Fe$_4$NdLa$_3$O$_{12}$ (space group Pm, no. 6); r2SCAN linear response; spin-wave bandwidth (linear response): 103 meV; Weiss temperature from linear-response exchange parameters: -823 K; magnon velocity from linear response: 35.9 km/s
TcNbPbKO$_6$ (space group P4mm, no. 99); r2SCAN+rVV10; computed E$_g$: 0.38 eV
CsSbOF$_4$ (space group Imma, no. 74); r²SCAN; net magnetic moment μ: 0.00 μB/atom
Pt$_2$Pd$_5$Rh (space group I4/mmm, no. 139); GGA-PBE; mass density: 14.01 g/cm³; energy above the lowest-energy combination of other phases: 24 meV/atom; E$_{coh}$: 4.42 eV per atom; D(E$_F$): 2.02 per eV per atom
CoBa$_2$F$_6$ (space group I4/mmm, no. 139); r²SCAN; maximum on-site magnetic moment: 2.53 Bohr magnetons; saturation magnetization: 0.00 T; ferromagnetic stabilization energy relative to the lowest competing magnetic order: -58 meV per magnetic atom
Ni$_4$ZrTe (space group F$\bar{4}$3m, no. 216); r²SCAN; net magnetic moment μ: 0.31 μB/atom
KVI3 (space group #194); GGA-PBE; atomic volume: 38.1 Å^3/atom
Cs2Sn4Se9 (space group C2); r2SCAN+rVV10; net magnetic moment μ: 0.00 μB/atom
EuPbO$_2$Cl (space group Cmcm, no. 63); r2SCAN+rVV10; mass density: 7.60 g/cm³; energy above the lowest-energy combination of other phases: 62 meV/atom; E$_{coh}$: 4.77 eV per atom; D(E$_F$): 0.27 per eV per atom
AlHgAgI$_6$ (space group Fdd2, no. 43); HSE; computed E$_g$: 2.77 eV
YAlF6 (space group Fm-3m); r2SCAN0; atomic volume: 15.5 Å^3/atom
Hf$_3$Te$_2$S$_4$ (space group P$\bar{3}$m1, no. 164); rev-vdW-DF2; ΔE$_f$: -1.34 eV per atom
PtLi (space group R$\bar{3}$m, no. 166); r²SCAN; mass density: 12.33 g/cm³; energy above the lowest-energy combination of other phases: -68 meV/atom; E$_{coh}$: 4.27 eV per atom; D(E$_F$): 0.28 per eV per atom
CsNaLa2O4 (space group P21/m); r2SCAN+rVV10; atomic volume: 18.8 Å^3/atom
Cu$_2$BaO$_2$ (space group Cmcm, no. 63); r²SCAN; mass density: 5.91 g/cm³; energy above the lowest-energy combination of other phases: 18 meV/atom; E$_{coh}$: 4.58 eV per atom
WUB$_4$ (space group Cmmm, no. 65); GGA-PBE; atomic volume: 10.5 Å^3/atom
SrBa$_2$I$_3$Br$_3$ (space group P$\bar{6}$, no. 174); r2SCAN+rVV10; mass density: 5.10 g/cm³; E$_{coh}$: 3.99 eV per atom
Al$_2$Be$_2$MgC$_3$ (space group P$\bar{3}$m1, no. 164); r²SCAN; ΔE$_f$: -0.07 eV per atom
alpha-Ta$_2$C; GGA-PBE; mass density: 14.83 g/cm³; energy above the lowest-energy combination of other phases: -112 meV/atom; E$_{coh}$: 8.66 eV per atom; D(E$_F$): 0.22 per eV per atom; vs experiment: density 15 g/cm³; Ta2C (hexagonal): cohesive energy 8.58 eV per atom (atomization energy from thermochemical data at 298 K)
MnI$_2$ (space group P$\bar{3}$m1, no. 164); HSE; ΔE$_f$: -0.95 eV per atom; vs experiment: formation enthalpy -242.8 kJ/mol (298 K)
Mn$_2$NaSbSe (space group I4$_1$md, no. 109); r²SCAN; mass density: 4.42 g/cm³; energy above the lowest-energy combination of other phases: 21 meV/atom; E$_{coh}$: 3.20 eV per atom
Na2CrO4 (space group Cmcm); r²SCAN; atomic volume: 13.5 Å^3/atom; vs experiment: volume 13.84 Å³/atom (diffraction)
α-CoV2O6 (space group C2/m); r2SCAN+U+rVV10; mass density: 4.39 g/cm³; energy above the lowest-energy combination of other phases: -23 meV/atom
Cs3CuCoO5 (space group P-1); r²SCAN; computed minimum vertical gap between the valence and conduction bands: 1.83 eV
SrGe2Br6 (space group R3); vdW-DF-cx; ΔE$_f$: -1.05 eV per atom
FeF$_3$ (space group Fd$\bar{3}$m, no. 227); PBE+U; mass density: 2.60 g/cm³; vs experiment: FeF3 (R-3c): density 3.52 g/cm³ (293 K)
PbPd$_7$ (space group P4/mmm, no. 123); GGA-PBE; ΔE$_f$: -0.12 eV per atom
Al$_2$MgSe$_4$ (space group Fd$\bar{3}$m, no. 227); r2SCAN+rVV10; net magnetic moment μ: 0.00 μB/atom
RuLaPH (space group P4/nmm, no. 129); r²SCAN; net magnetic moment μ: 0.00 μB/atom
BaBO$_2$Cl (space group P2$_1$, no. 4); optB86b-vdW; net magnetic moment μ: 0.00 μB/atom
PtGeF$_6$ (space group R$\bar{3}$, no. 148); r²SCAN; mass density: 6.23 g/cm³; energy above the lowest-energy combination of other phases: 52 meV/atom; E$_{coh}$: 3.83 eV per atom
CrMnO$_4$ (space group P2$_1$/c, no. 14), transition: Curie; r2SCAN+U fit to orders; θ$_{CW}$ (fit to energies of magnetic configurations): 153 K